r2SCAN predicts that B1 holmium mononitride has a highest infrared-active longitudinal optical mode frequency of 534 cm⁻¹.

r2SCAN gives Cu₂SiS₃ [Cmc2₁] an RMS atomic displacement (Cu, a axis, 298 K) of 0.122 angstrom, a r.m.s. amplitude of vibration of copper parallel to the b axis at 298 K of 0.118 angstrom, an rms displacement of Cu along c at 298 K of 0.110 angstrom, an RMS atomic displacement (Si, a axis, 298 K) of 0.081 angstrom, a r.m.s. amplitude of vibration of silicon parallel to the b axis at 298 K of 0.081 angstrom and an rms displacement of Si along c at 298 K of 0.080 angstrom.

r²SCAN+SOC predicts that La4TiO4Se4 [C2/m] (remark: The undoped crystal's own electrons and holes change the coefficient by 10 μV/K or more up to 10¹⁸ per cm³ at 600 K and up to 10¹⁹ at 900 K, and the second set's often at heavier doping and lower temperature too. Those values, of which some even have their sign reversed, hang on the gap, and on giving electrons and holes the same relaxation time. r2SCAN usually makes a gap too narrow. HSE06 gives these bands a gap of 1.42 eV) has a S (undoped, highest-σ direction, 600 K) of -695 uV/K, a S (undoped, highest-σ direction, 900 K) of -462 uV/K, an intrinsic Seebeck coefficient along the second most conductive axis at 600 K of 780 uV/K, an intrinsic Seebeck coefficient along the second most conductive axis at 900 K of 559 uV/K, a Seebeck coefficient S of the undoped material at 600 K along the principal axis of lowest conductivity of 707 uV/K and a Seebeck coefficient S of the undoped material at 900 K along the principal axis of lowest conductivity of 530 uV/K.

r²SCAN+U gives MnAlCrO4 [Imma] (at 300 K) a frequency at 50% cumulative lattice thermal conductivity of 94 cm⁻¹ and a frequency at 90% cumulative lattice thermal conductivity of 262 cm⁻¹.

r²SCAN+rVV10 and r²SCAN predicts that Cu₂MoSe₄ [I-42m] has a maximum longitudinal piezoelectric coefficient e33* of 0.04 C/m², a max. longitudinal piezo coefficient d of 1.9 pC/N, a highest shear-mode piezoelectric charge coefficient of 5.8 pC/N, a magnitude of the hydrostatic piezoelectric strain constant of 0.0 pC/N, a maximum g33 over all directions of 25.2 mV m/N and a (k_t²)_max of 0.0 %.

In the lab, AlPO4 (P3221) shows an electronic permittivity of 2.35 (along c, optical value quoted from Weber's handbook). In the lab, AlPO4 (berlinite) shows a refractive index of 1.529 (at 589 nm, single tabulated index). HSE06 gives aluminum orthophosphate tridymite [P6₃mc] an ion-clamped dielectric constant of 1.93, an index of refraction (n) of 1.39, a birefringence magnitude of 0.002, a below-bandgap Fresnel reflectance of 0.026 and an electronic part of the polarisability (αel) of 5.92 Å³ per formula unit.

r2SCAN gives MgZrO3 [R3c] (at 600 K) a κL along a in a single 100 nm grain of 3.8 W/(m·K), a b-axis lattice thermal conductivity of a single 100 nm grain of 3.8 W/(m·K) and a lattice thermal conductivity along the c axis within a single 100 nm grain of 3.9 W/(m·K).

r²SCAN+rVV10 gives BiGaTe [Pm] (at 600 K) a κL along a in a single 100 nm grain of 0.70 W/(m·K), a b-axis lattice thermal conductivity of a single 100 nm grain of 1.8 W/(m·K) and a lattice thermal conductivity along the c axis within a single 100 nm grain of 0.30 W/(m·K).

r²SCAN+rVV10 predicts that chalcopyrite InGaSb₂ (at 300 K) has a median free path ℓ of the phonons that carry heat of 340 nm, a median vg of heat-carrying phonons of 2.1 km/s and a median relaxation time τ of the heat carriers of 190 ps.

r2SCAN predicts that 6H-perovskite Ba₃YRu₂O₉ has a root-mean-square displacement of Ba along one axis at 298 K of 0.092 angstrom, a root-mean-square displacement of Y along one axis at 298 K of 0.061 angstrom, a root-mean-square displacement of Ru along one axis at 298 K of 0.058 angstrom and a root-mean-square displacement of O along one axis at 298 K of 0.097 angstrom.

r2SCAN gives LiNi2P2 [I4/mmm] a frequency-pressure slope of the highest phonon mode of 8.2 cm-1/GPa, a mode Grüneisen parameter of the highest-frequency phonon of 2.17, a lowest Grüneisen parameter among modes from 50 cm-1 upward of 1.2 and a bulk modulus B of 129 GPa.

r²SCAN+rVV10 gives Ba₆SeS₅ [C2/m] a ΔEf of -2.44 eV atom⁻¹.

r2SCAN gives BaYGe₄N₇ [P6₃mc] (at 600 K) a median free path ℓ of the phonons that carry heat of 30 nm, a median vg of heat-carrying phonons of 3.4 km/s and a median relaxation time τ of the heat carriers of 8.1 ps.

r²SCAN+U predicts that cesium tetrafluoromanganate(II) (Cs₂MnF₄) [I4/mmm] has a vibrational Helmholtz energy A_vib at 50 K of 31 meV per atom, a vibrational Helmholtz energy A_vib at 100 K of 26 meV per atom, a vibrational Helmholtz energy A_vib at 200 K of 5 meV per atom, a vibrational Helmholtz energy A_vib at 298 K of -26 meV per atom, a vibrational Helmholtz energy A_vib at 600 K of -166 meV per atom and a vibrational Helmholtz energy A_vib at 1000 K of -410 meV per atom.

r²SCAN+rVV10 and r²SCAN gives TlPrTe2 [R-3m] a mean LO phonon frequency ωLO of 16 meV.

r2SCAN gives 2H-tungsten diselenide a Fröhlich effective mass for holes of 0.83 m_0 and a Fröhlich effective mass for electrons of 0.50 m_0.

HSE06+SOC predicts that holes in ZrTi2Ni2Pd2As4 [Pm] has a peak τ-scaled power factor σS²/τ at 300 K of 4.4 ×10¹⁰ W/(m K² s), a peak τ-scaled power factor σS²/τ at 600 K of 6.5 ×10¹⁰ W/(m K² s) and a peak τ-scaled power factor σS²/τ at 900 K of 5.4 ×10¹⁰ W/(m K² s).

r²SCAN+SOC gives mobile holes (h⁺) in scandium sesquisulfide (Sc₂S₃) [Fddd] a S at carrier concentration 1e+18 cm⁻³ and T = 600 K of 622 uV/K, a S at carrier concentration 1e+19 cm⁻³ and T = 600 K of 425 uV/K, a S at carrier concentration 1e+20 cm⁻³ and T = 600 K of 238 uV/K and a S at carrier concentration 1e+21 cm⁻³ and T = 600 K of 87 uV/K.

r2SCAN predicts that ilmenite-type ZnSnO3 [R-3] has a lattice dilation term of the bandgap temperature coefficient at 300 K of -0.15 meV/K, a zero-point lattice expansion (ZPLE) contribution to the band gap ZPR of -39 meV and a thermal expansion contribution to the band gap renormalization at 300 K (including zero-point expansion) of -65 meV.

r²SCAN+U gives Sr₃MnTi₂O₉ [P-3m1] (at 300 K) a lattice thermal conductivity along the a axis of 7.8 W/(m·K), a b-direction phonon thermal conductivity kph of 7.8 W/(m·K) and a c-axis lattice thermal conductivity of 7.5 W/(m·K).

r²SCAN+SOC gives mobile holes (h⁺) in SbOF₃ [P-1] (remark: The holes are so heavy that they may hop rather than move in bands, which the calculation assumes) a S at carrier concentration 1e+18 cm⁻³ and T = 600 K of 801 uV/K, a S at carrier concentration 1e+19 cm⁻³ and T = 600 K of 602 uV/K, a S at carrier concentration 1e+20 cm⁻³ and T = 600 K of 404 uV/K and a S at carrier concentration 1e+21 cm⁻³ and T = 600 K of 204 uV/K.

r2SCAN predicts that HZO (HfZrO₄) [P2₁] (remark: signs depend on the cell's orientation) has a second-order non-linear optical coefficient d22 of -8.30 pm/V, a second-order non-linear optical coefficient d23 of 5.03 pm/V, a second-order non-linear optical coefficient d16 of 2.91 pm/V and a second-order non-linear optical coefficient d14 of 0.34 pm/V.

r²SCAN+SOC predicts that n-type conduction in BaSbO₂Cl [Cmcm] has a S at carrier concentration 1e+18 cm⁻³ and T = 300 K of -561 uV/K, a S at carrier concentration 1e+19 cm⁻³ and T = 300 K of -364 uV/K, a S at carrier concentration 1e+20 cm⁻³ and T = 300 K of -179 uV/K and a S at carrier concentration 1e+21 cm⁻³ and T = 300 K of -37 uV/K.

r2SCAN predicts that Na₂PtO₂ [Immm] has a root-mean-square displacement of Na along one axis at 0 K of 0.063 angstrom, a root-mean-square displacement of Pt along one axis at 0 K of 0.030 angstrom and a root-mean-square displacement of O along one axis at 0 K of 0.055 angstrom.

r²SCAN+U and HSE06 predicts that Mg₂CoV₂O₈ [Cmce] has a highest infrared-active longitudinal optical mode frequency of 958 cm⁻¹.

r2SCAN predicts that Eu₂BN₂Br [R-3m] (at 600 K) has a lattice thermal conductivity along the a axis of 2.3 W/(m·K), a b-direction phonon thermal conductivity kph of 2.3 W/(m·K) and a c-axis lattice thermal conductivity of 1.3 W/(m·K).

r²SCAN+U and HSE06 predicts that BaYCuCoO5 [P4mm] has an ion-clamped dielectric constant of 5.05, an ionic contribution to the dielectric constant of 11.9, an index of refraction (n) of 2.25, a birefringence magnitude of 0.130, a below-bandgap Fresnel reflectance of 0.148 and an electronic part of the polarisability (αel) of 15.6 Å³ per formula unit.

r2SCAN predicts that Gd₃GaO₆ [Cmc2₁] has a specific heat capacity at 300 K of 0.320 J/g·K.

r²SCAN+rVV10 and r²SCAN predicts that HgZnTe₂ [Cm] (remark: signs depend on the cell's orientation) has a piezoelectric stress coefficient e11 of 0.07 C/m², a piezoelectric stress coefficient e12 of -0.05 C/m², a piezoelectric stress coefficient e13 of -0.03 C/m², a piezoelectric stress coefficient e15 of 0.04 C/m², a piezoelectric stress coefficient e24 of -0.03 C/m² and a piezoelectric stress coefficient e26 of -0.02 C/m².

r²SCAN+U predicts that SrCo₃(P₂O₇)₂ [P2₁/c] has a formation energy relative to the convex hull of 0.0 meV per atom and a calculated density of 3.97 g/cc.

r2SCAN predicts that copper bismuthate (Bi₂CuO₄) [I4cm] (at 300 K) has a third-order anharmonic force in classically sampled thermal configurations as a percent of the harmonic force of 17, a four-phonon percentage of the total scattering rate of heat-carrying phonons of 7 and a percent of lattice heat conduction due to interband phonon tunneling of 6.

r2SCAN gives Sc2Se3 [Fddd] a direction-averaged coefficient of linear thermal expansion (CLTE) at 300 K of 12.1 ppm/°C, an average linear thermal expansion coefficient between 300 and 1000 K of 12.6 ppm/°C, a mean linear CTE at 300 K (full QHA) of 12.7 ppm/°C, a thermodynamic Gruneisen parameter (300 K) of 1.14, a thermal pressure coefficient at 300 K of 1.8 MPa/K and a ZPE-induced relative change in equilibrium volume of 0.47 % of volume.